How well do first-principles methods describe Pb4O(PO4)2 (P21/c)?

### Volume
| source | value | notes |
|---|---|---|
| r2SCAN | 16.05 Å³/atom | calculated |
| experiment | 15.75 Å³/atom | diffraction |